Computed values

* wurtzite CdS: r²SCAN+rVV10 elastic constant C33 93.8 GPa, elastic constant C44 13.9 GPa, elastic constant C66 15.0 GPa; vs expt.: C33 = 91.83 GPa (wurtzite, single crystal, 300 K, adiabatic), C44 = 15 GPa (hexagonal, class 6mm), C66 = 16.2 GPa (hexagonal, class 6mm)
* trigonal Se (space group P3221): revPBE+D3 (remark: of the electrons alone, at long wavelengths) refractive index 5.21, birefringence 1.16; vs expt.: refractive index = 2.78 (trigonal, in the basal plane, 300 K, from 9 to 23 um), size of the birefringence = 1.04 (trigonal)
* GdFeO3 (space group Pnma): r²SCAN+D3 elastic constant C33 299 GPa, elastic constant C44 91.9 GPa, elastic constant C66 116 GPa
* zircon ErVO4: PBE+D3 bulk modulus 141 GPa; vs expt.: bulk modulus = 134 GPa (single crystal, single-crystal XRD in helium)
* monoclinic NdPO4: PBE+D3 (remark: of the electrons alone, at long wavelengths) refractive index 1.88, birefringence 0.0785; vs expt.: refractive index = 1.86 (monazite, at 589 nm, greatest principal value, natural mineral)
* argyrodite Ag8GeS6, on the r2SCAN structure: r²SCAN with independent particles and HSE06's gap, where absorption reaches 1 per μm theoretical optical gap 1.69 eV; vs expt.: band gap = 1.4 eV (single crystal)
* orthorhombic LaGaO3: revPBE volume 12.5 Å³ per atom; vs expt.: volume = 11.78 Å³/atom (diffraction)
* hexagonal ReB2 (space group P63/mmc): revPBE+D3 bulk modulus 361 GPa; vs expt.: bulk modulus = 334 GPa
* BaFe2Se3 (space group Pnma): PBE+D3 volume 23.6 Å³ per atom; vs expt.: volume = 25.21 Å³/atom (300 K, diffraction)
* perovskite KMgF3 (space group Pm-3m): B3LYP lattice constant a 4.022 Å; vs expt.: a = 4.008 Å (cubic perovskite)
* NaTl-type LiIn: PBE formation energy -0.27 eV per atom
* Cu4O3 (space group I41/amd): r²SCAN+D3 (remark: in its own antiferromagnetic order) magnetic moment 0.00 μB per atom
* HgSO4 (space group Pmn21), on the r2SCAN structure: AFQMC cohesive energy 3.56 eV per atom
* Ruddlesden-Popper Sr2TiO4: PBE+D3 (remark: the highest polar mode's) TO phonon at Γ 541 cm⁻¹
* Ca3WO6 (space group P21/c): RPBE formation energy -2.64 eV per atom; vs expt.: formation enthalpy = -3.04 eV/atom (298 K, thermochemical tables)
* β-Cs2SO4: PET-OMATPES (a learned potential that was trained on r²SCAN), at its own relaxed structure and not DFT's volume 20.2 Å³ per atom; vs expt.: volume = 20.13 Å³/atom (diffraction)
* YLF (LiYF4): vdW-DF3-opt2 formation energy -3.94 eV per atom
* wurtzite ZnO (space group P63mc): optB88-vdW (remark: without LO-TO splitting) highest zone-center phonon 521 cm⁻¹; vs expt.: highest zone-centre phonon = 551.7 cm⁻¹ (single crystal, 10 K, inelastic neutron scattering)
* chalcopyrite CdSnAs2 (space group I-42d): r²SCAN+rVV10 bulk modulus 58 GPa
* CsBa2SnS4Cl (space group P21/c): PBE theoretical band gap 2.52 eV; vs expt.: CsBa2SnS4Cl (α, monoclinic): band gap = 2.6 eV
* RbFeMo2O8 (space group P-3m1): B3LYP volume 18.7 Å³ per atom
* alunite (KAl3(SO4)2(OH)6): r2SCAN volume 9.4 Å³ per atom; vs expt.: volume = 9.32 Å³/atom (diffraction)
* MgIn2S4 (space group Imma): PBE0 formation energy -0.97 eV per atom
* K3SmAs2S8 (space group C2/c): rVV10 volume 27.4 Å³ per atom; vs expt.: volume = 27.49 Å³/atom (220 K, diffraction)